Crystal & Symmetry & System & Functional & Remark & Computed bandgap energy [eV] & experiment \\
\hline
tantalum niobium carbide TaNbC2 & Pmm2, #25 & - & LDA & - & 0.0 & - \\
HgZn2Sn3P6 & P-4m2 & -2% biaxial strain in the (110) plane & PW91 & - & 0.0 & - \\
yttrium scandium gallium nitride YSc6GaN8 & Pm, #6 & - & AM05 & doubtful: the gap is so narrow that the bands may be crossed or inverted & 0.1 & - \\
rocksalt LiH & - & +3% uniaxial strain along [110], other dimensions held & GW (G0W0@PBE) & - & 4.7 & - \\
sodium chromium selenide NaCrSe2 & R-3m, #166 & - & GGA-PBE & - & 0.8 & - \\
gallium aluminum nitride GaAl7N8 & P3m1, #156 & - & PBE0@PBE & - & 5.4 & - \\
scandium indium nitride Sc5InN6 & P4/mmm, #123 & - & GGA-PBE & - & 0.2 & - \\
cadmium indium germanide CdInGe & F-43m, #216 & - & GGA-PBEsol & - & 0.0 & - \\
hafnium nickel germanide HfNiGe & F-43m, #216 & -2% biaxial strain in the (001) plane & GW (G0W0@PBE) & - & 1.1 & - \\
Th-Pb compound Th3Pb2 & P4/mbm, #127 & - & GGA-PBEsol & - & 0.0 & - \\
gold oxide Au2O3 & Fdd2, #43 & - & HSE06@PBE & - & 2.4 & - \\
pyrophanite (MnTiO3) & R-3 & - & HSEsol & not the ground state & 3.1 & - \\
indium aluminum phosphide InAlP2 & R3m, #160 & +1.2% uniaxial strain along [11-20] & r2SCAN+rVV10 & - & 1.4 & Al0.5In0.5P (alloy, F-43m): smallest direct gap 2.69 eV (film, 5 K) \\
SrF2 & Pnma & +1.2% shear strain between [001] and [010] & GGA-PBE & - & 7.0 & - \\
t-HfO2 & - & - & GW (G0W0@PBE) & - & 6.4 & HfO2 (phase not stated): band gap 5.68 eV (approximate value) \\
Mg2SnGeO6 & R3 & - & HSE06@PBE & - & 4.7 & - \\